1. trigonal Ni2AuSn2 (P3m1), (11-20) facet, 8.5 Å film: HSE06 theoretical bandgap 0.00 eV
2. rhombohedral Pd6AuIn8 (R-3): HSE06 theoretical bandgap 0.00 eV
3. monoclinic germanium dioxide (C2/m), (100) facet, 13.7 Å film: HSE06 theoretical bandgap 4.35 eV [observed: bulk GeO2 (rutile, P42/mnm): band gap 4.68 eV (10 K, optical absorption)]
4. Ca2Cu2Ga, (100)-oriented slab, about 8 Å thick, with Cd for the outermost Ca: HISS theoretical bandgap 0.00 eV
5. monoclinic Ga2SeS (Pm), two-dimensional (2D) nanosheet, 2 layers: HSE06+D3(BJ) theoretical bandgap 2.65 eV
6. monoclinic InSn3Bi (P21/m), (010) facet, 6.0 Å film: LDA theoretical bandgap 0.00 eV
7. triclinic Zn2Sn2BiAsSb2 (P1): HSE06 (remark: doubtful) theoretical bandgap 0.26 eV
8. tetragonal Zr2NbIn (P4/mmm), (110) facet, 12.4 Å film: PBEsol theoretical bandgap 0.00 eV
9. cubic Li8Be4SnGe3 (P-43m): HSE06 theoretical bandgap 0.46 eV
10. monoclinic CaMgF4 (C2/c), (010) facet, 10.8 Å film: HSE06 theoretical bandgap 8.81 eV
11. tetragonal PtNi3Ge2Si2 (P4mm): r2SCAN theoretical bandgap 0.00 eV
12. rhombohedral Pd3AuBi6Sb2 (R-3), (0001) facet, 11.9 Å film: HSE06 theoretical bandgap 0.00 eV
13. trigonal Co2BiO6 (P-31m), (11-20) facet, 4.9 Å film: LDA theoretical bandgap 0.00 eV
14. trigonal KMgSbCl6 (P312), (11-20) facet, 13.4 Å film: r2SCAN theoretical bandgap 3.60 eV
15. tetragonal Ti2Ag (I4/mmm), (101) facet, 5.6 Å film: HISS theoretical bandgap 0.00 eV
16. rock-salt SrO (Fm-3m): LDA theoretical bandgap 3.17 eV [observed: band gap 5.77 eV]
17. orthorhombic PdAu2Al6 (Immm), (100) facet, 6.3 Å film: PBEsol theoretical bandgap 0.00 eV
18. monoclinic Hf2Te (C2/m), (100) facet, 22.6 Å film: SOGGA theoretical bandgap 0.00 eV
19. K2ICl (P4/mmm): r2SCAN theoretical bandgap 4.90 eV
20. tetragonal Fe3Co3Ni (I4mm), (110) facet, 8.7 Å film: PBEsol theoretical bandgap 0.00 eV
21. β-uranium sesquinitride, (0001) facet, 11.3 Å film: HSEsol theoretical bandgap 0.00 eV
22. tetragonal AgCuIn2Te4 (I-42m), (100) facet, 12.6 Å film: HSE06 theoretical bandgap 0.92 eV
23. monoclinic Pd5Se (C2/m): WC theoretical bandgap 0.00 eV
24. W2S3Se (P2/m): optB88-vdW theoretical bandgap 0.92 eV
25. GaAl2PSb2 (Imm2), (100) surface, 10.5 Å film: LDA theoretical bandgap 0.71 eV
26. hexagonal MgZnIn (P-6m2), (11-20) facet, 6.9 Å film: HSE06 theoretical bandgap 0.00 eV
27. orthorhombic RaAg2SiS4 (I222): HSE06 theoretical bandgap 2.05 eV
28. monoclinic RhPt8Pd2 (C2/m), (100) facet, 20.3 Å film: HSE06 theoretical bandgap 0.00 eV
29. K2CN2 (C2/m), (100) surface, 8.1 Å film: PBEsol theoretical bandgap 1.95 eV
30. tetragonal Ti2NbC2N (I4mm), (110) facet, 13.0 Å film: optB88-vdW theoretical bandgap 0.00 eV
31. rhombohedral NaLuSe2 (R-3m), (11-20) facet, 10.0 Å film: sX-LDA theoretical bandgap 2.21 eV
32. trigonal GaSiO3 (P-31m), (11-20) facet, 9.4 Å film: HSEsol theoretical bandgap 4.70 eV